First-principles data

With PBEsol+SOC, we obtain for trigonal AlRuCo7Ta3 [P3m1] a net magnetic moment μ of 0.21 Bohr magnetons per atom.
Calculations on rhombohedral Fe3Zn2Ge [R-3m] (↑↑ spin arrangement) with PBEsol+SOC yield a net magnetic moment μ of 0.96 Bohr magnetons per atom.
With GGA-PBEsol, we obtain for orthorhombic FeY2C [Immm] (opposite spins on successive (110) layers) a net magnetic moment μ of 0.00 Bohr magnetons per atom.
With mTASK, we obtain for ZnMn2SnO6 [R3] (spins alternating (0001) planes) a net magnetic moment μ of 0.20 Bohr magnetons per atom.
Calculations on trigonal Co2Fe3 [P-3m1] (-4.5% biaxial (0001) strain at constant perpendicular cell length) with r²SCAN yield a net magnetic moment μ of 2.32 Bohr magnetons per atom.
With r²SCAN, we obtain for tetragonal CoTi5 [P4/mmm] a net magnetic moment μ of 0.06 Bohr magnetons per atom.
With r²SCAN, we obtain for TiMnIrPd [P42/mmc] a net magnetic moment μ of 0.95 Bohr magnetons per atom.
Calculations on tetragonal AuPt4Mn5 [P4/mmm] with HLE17 (remark: not the ground state) yield a net magnetic moment μ of 2.32 Bohr magnetons per atom.
Calculations on tetragonal Co3CrLa2P4 [P-4m2] with LDA+SOC yield a net magnetic moment μ of 0.22 Bohr magnetons per atom.
Calculations on GdMn2Si2 [I4/mmm] (+0.8% biaxial strain in the (001) plane) with r²SCAN yield a net magnetic moment μ of 2.38 Bohr magnetons per atom. Measurements on unstrained GdMn2Si2 (tetragonal ThCr2Si2-type, I4/mmm) find a saturation moment per atom of 0.9 μB (5 K, vibrating sample magnetometry).
Calculations on monoclinic GaIrCa2O6 [C2/m] (+1.5% (010) biaxial strain) with r²SCAN yield a net magnetic moment μ of 0.20 Bohr magnetons per atom.
With r²SCAN, we obtain for rhombohedral AuCu2Fe [R-3m] (at the lattice parameters of FePd2Au) a net magnetic moment μ of 0.78 Bohr magnetons per atom.
Calculations on rhombohedral AlIn2TiO6 [R3] with r2SCAN+SOC yield a net magnetic moment μ of 0.09 Bohr magnetons per atom.
Calculations on tetragonal PuSe2 [P4/nmm] with optB86b-vdW yield a net magnetic moment μ of 1.64 Bohr magnetons per atom.
With r²SCAN, we obtain for trigonal Rh2LaO6 [P-31m] (+2.4% (10-10) biaxial strain) a net magnetic moment μ of 0.33 Bohr magnetons per atom.
Calculations on tetragonal Rh2NpGe2 [I4/mmm] (under uniaxial strain of +4.5% in the [001] direction) with HSE yield a net magnetic moment μ of 0.85 Bohr magnetons per atom.
With GGA-PBEsol, we obtain for tetragonal Ni4Fe3Co [P4/mmm] a net magnetic moment μ of 1.47 Bohr magnetons per atom.
With DFT-LDA, we obtain for C15 Ni2Np a net magnetic moment μ of 1.14 Bohr magnetons per atom. Experimentally, Ni2Np (Fd-3m) has a saturation moment per atom of 0.333 μB (cubic Laves phase (MgCu2 type), magnetization).
With PBEsol+SOC, we obtain for monoclinic PtMnO4 [C2/m] a net magnetic moment μ of 0.50 Bohr magnetons per atom.
With AM05, we obtain for Fe6BGe2 [P-62m] a net magnetic moment μ of 1.40 Bohr magnetons per atom.
With HSE, we obtain for rhombohedral CuLaF6 [R-3m] a net magnetic moment μ of 0.25 Bohr magnetons per atom.
Calculations on trigonal Mo3VSe7Te [P3m1] with optB88-vdW yield a net magnetic moment μ of 0.07 Bohr magnetons per atom.
With rev-vdW-DF2, we obtain for VSn2Pt2Te10 [P-3m1] a net magnetic moment μ of 0.11 Bohr magnetons per atom.
With GGA-PBEsol, we obtain for tetragonal Co2Y2LaB2C3 [I4/mmm] a net magnetic moment μ of 0.09 Bohr magnetons per atom.
With HLE17, we obtain for 2H delafossite CrCuO2 (↑↑↓↓) a net magnetic moment μ of 0.00 Bohr magnetons per atom.
Calculations on cubic NiReBa2O6 [Fm-3m] (at the lattice parameters of Ba2UNiO6) with PBEsol+SOC yield a net magnetic moment μ of 0.17 Bohr magnetons per atom. Experiment gives unstrained NiReBa2O6 (Fm-3m) a saturation moment per atom of 0.1 μB.
With GGA-PBEsol, we obtain for orthorhombic Co6PdPt5 [Immm] (+2.4% (001) biaxial strain) a net magnetic moment μ of 1.12 Bohr magnetons per atom.
Calculations on tetragonal NiCo3Ru3 [I4mm] (-4.5% biaxial (001) strain at constant perpendicular cell length) with GGA-PBEsol (remark: doubtful: the cells may be in different spin or electronic states, so their differences needn't come from the stated change) yield a net magnetic moment μ of 0.09 Bohr magnetons per atom.
Calculations on Hf2Mn3Ir [R-3m] (spins up-up-down) with DFT-LDA yield a net magnetic moment μ of 0.14 Bohr magnetons per atom.
With optPBE-vdW, we obtain for rhombohedral ZnCo3 [R-3m] a net magnetic moment μ of 1.13 Bohr magnetons per atom.
Calculations on MnIrO4 [P2/m] (-1% biaxial strain in the (100) plane) with r²SCAN (remark: doubtful) yield a net magnetic moment μ of 0.34 Bohr magnetons per atom.
Calculations on orthorhombic Ni3Pt5 [Cmmm] (FM) with MS-B86bl yield a net magnetic moment μ of 0.47 Bohr magnetons per atom.